Calculated properties

At the RPBE level, TiTa8Te (P4/nmm) (compare: mixture) shows a volume in RPBE of 20.83 Å³ per atom and a formation energy in RPBE of -0.115 eV per atom.
At the RPBE level, K2PtBr4 (P4/mmm) (compare: mixture) shows a volume in RPBE of 40.04 Å³ per atom and a formation energy in RPBE of -1.145 eV per atom. In experiments on it, the formation enthalpy is -923.4 kJ/mol, or -1.367 eV/atom.
According to RPBE, CoTiO2(OH)3 (P1) (compare: mixture) has a volume in RPBE of 9.44 Å³ per atom and a formation energy in RPBE of -1.435 eV per atom.
At the RPBE level, Cs3MnF5 (P4/mmm) (compare: mixture) shows a volume in RPBE of 24.61 Å³ per atom, a formation energy in RPBE of -2.527 eV per atom and a largest moment on an atom in RPBE of 4.18 μB.
According to RPBE, Sr2LuSbO6 (Fm-3m) (compare: structure) has a volume in RPBE of 14.78 Å³ per atom and a formation energy in RPBE of -2.431 eV per atom.
According to RPBE, TaFeAs (Pnma) (compare: mixture) has a volume in RPBE of 14.21 Å³ per atom, a formation energy in RPBE of -0.311 eV per atom and a largest moment on an atom in RPBE of 0.00 μB.
At the RPBE level, CePt4Al4 (I4/mmm) (compare: elements) shows a volume in RPBE of 17.73 Å³ per atom, a formation energy in RPBE of -1.014 eV per atom and a largest moment on an atom in RPBE of 0.00 μB.
At the RPBE level, IrAl3 (P63/mmc) (compare: elements) shows a volume in RPBE of 15.84 Å³ per atom and a formation energy in RPBE of -0.650 eV per atom.
At the RPBE level, ZrCuZn (Imma) (compare: structure) shows a volume in RPBE of 16.68 Å³ per atom, a formation energy in RPBE of -0.202 eV per atom and a largest moment on an atom in RPBE of 0.69 μB.
According to RPBE, InHf2NbO8 (P1) (compare: mixture) has a volume in RPBE of 12.83 Å³ per atom and a formation energy in RPBE of -2.641 eV per atom.
At the RPBE level, LaYGe3 (C2221) (compare: mixture) shows a volume in RPBE of 25.18 Å³ per atom and a formation energy in RPBE of -0.728 eV per atom.
According to RPBE, CrO2F2 (Fdd2) (compare: mixture) has a volume in RPBE of 26.69 Å³ per atom and a formation energy in RPBE of -1.972 eV per atom. In the lab, CrO2F2 (P21/c) shows a volume of 12.49 Å³/atom (153 K, diffraction).
At the RPBE level, solid hydrogen peroxide (H2O2) (compare: mixture) shows a volume in RPBE of 11.33 Å³ per atom and a formation energy in RPBE of -0.415 eV per atom. Experiment gives it a volume of 8.24 Å³/atom (diffraction).
At the RPBE level, CuPdPtS3 (Imm2) (compare: mixture) shows a volume in RPBE of 19.32 Å³ per atom and a formation energy in RPBE of -0.271 eV per atom.
According to RPBE, NpRh2Sn (Fm-3m) (compare: elements) has a volume in RPBE of 19.28 Å³ per atom, a formation energy in RPBE of -0.422 eV per atom and a largest moment on an atom in RPBE of 3.19 μB.
At the RPBE level, TiSi2O6 (C2) (compare: mixture) shows a volume in RPBE of 15.98 Å³ per atom and a formation energy in RPBE of -2.732 eV per atom.